Simulation summary

NiO (R-3m) was studied in LDA (VWN), where its net magnetic moment μ equals 0.0 Bohr magnetons per atom.
Within GGA-PBE, FeCo3PtNi3 (P4mm, tetragonal) (-1% axial strain in the [001] direction) is found to have a net magnetic moment μ of 1.3 Bohr magnetons per atom.
Within r2SCAN meta-GGA, SrTi2B2O7 (R32, rhombohedral) (using the SrAl2B2O7 cell parameters) is found to have a net magnetic moment μ of 0.2 Bohr magnetons per atom.
Within GGA-PBEsol, V3Au (Pm-3n, cubic) (using the V3Co cell parameters) is found to have a net magnetic moment μ of 0.0 Bohr magnetons per atom.
BaMn2SnO6 (P4/mmm, tetragonal) (pressurized to 3 GPa) was studied in GGA-PBEsol, where its net magnetic moment μ equals 0.6 Bohr magnetons per atom.
Within WC, Mn3Ga (Pm-3n, cubic) (remark: not the ground state; doubtful) is found to have a net magnetic moment μ of 0.3 Bohr magnetons per atom. As measured, Mn3Ga (tetragonal D0_22, I4/mmm) has a saturation moment per atom of 0.25 μB (approximate value).
CdMnS2 (Cm, monoclinic) was studied in HSE06 hybrid DFT, where its net magnetic moment μ equals 0.0 Bohr magnetons per atom.
SrMn2Sb2 (P-3m1, trigonal) was studied in GGA-PBEsol (remark: not the ground state), where its net magnetic moment μ equals 1.3 Bohr magnetons per atom.
MnAu (Pm-3m, cubic) was studied in GGA-PBE (remark: not the ground state), where its net magnetic moment μ equals 2.0 Bohr magnetons per atom.
Within WC, Heusler VFe2Sn (remark: not the ground state) is found to have a net magnetic moment μ of 0.2 Bohr magnetons per atom.
WVS4 (P-6m2, hexagonal) (-0.5% axial strain in the [1-100] direction) was studied in GGA-PBE, where its net magnetic moment μ equals 0.1 Bohr magnetons per atom.
Within GGA-PBEsol, NiFe2 (I4/mmm, tetragonal) is found to have a net magnetic moment μ of 1.9 Bohr magnetons per atom.
Within GGA-PBEsol, Au2Mn2AsSb (P4mm) is found to have a net magnetic moment μ of 0.1 Bohr magnetons per atom.
Cu2Cd3Sn3O8 (P4mm, tetragonal) was studied in r2SCAN+D3(BJ), where its net magnetic moment μ equals 0.0 Bohr magnetons per atom.
Within GGA-PBEsol, MnNiB2P2 (Pm, monoclinic) is found to have a net magnetic moment μ of 0.3 Bohr magnetons per atom.
WCr3O8 (Cmmm, orthorhombic) was studied in GGA-PBEsol, where its net magnetic moment μ equals 0.7 Bohr magnetons per atom.
CdMnSe2 (I-42d) was studied in RPBE, where its net magnetic moment μ equals 0.0 Bohr magnetons per atom.
Fe2Co (Fmmm, orthorhombic) was studied in GGA-PBEsol, where its net magnetic moment μ equals 2.2 Bohr magnetons per atom.
Sr2RuTaO6 (P4/mmm, tetragonal) ((001) plane strained biaxially by +1.6%, remaining dimensions unchanged) was studied in SCAN, where its net magnetic moment μ equals 0.1 Bohr magnetons per atom.
Within GGA-PBE, MnFeCo3Ni3 (P-4m2) is found to have a net magnetic moment μ of 1.5 Bohr magnetons per atom.
LiV2O4 (P21/m) (-3% uniaxial strain along [001]) was studied in GGA-PBEsol, where its net magnetic moment μ equals 0.4 Bohr magnetons per atom.
iron palladium (R-3m, rhombohedral) was studied in GGA-PBE, where its net magnetic moment μ equals 1.6 Bohr magnetons per atom. In the lab, Fe0.5Pd0.5 (alloy, Fm-3m) shows a saturation moment per atom of 1.586 μB.
Within GGA-PBEsol, Fe4Pd (Fmmm) is found to have a net magnetic moment μ of 2.0 Bohr magnetons per atom.
CoRu3Si4 (Pm, monoclinic) (-0.75% axial strain in the [100] direction) was studied in GGA-PBE, where its net magnetic moment μ equals 0.1 Bohr magnetons per atom.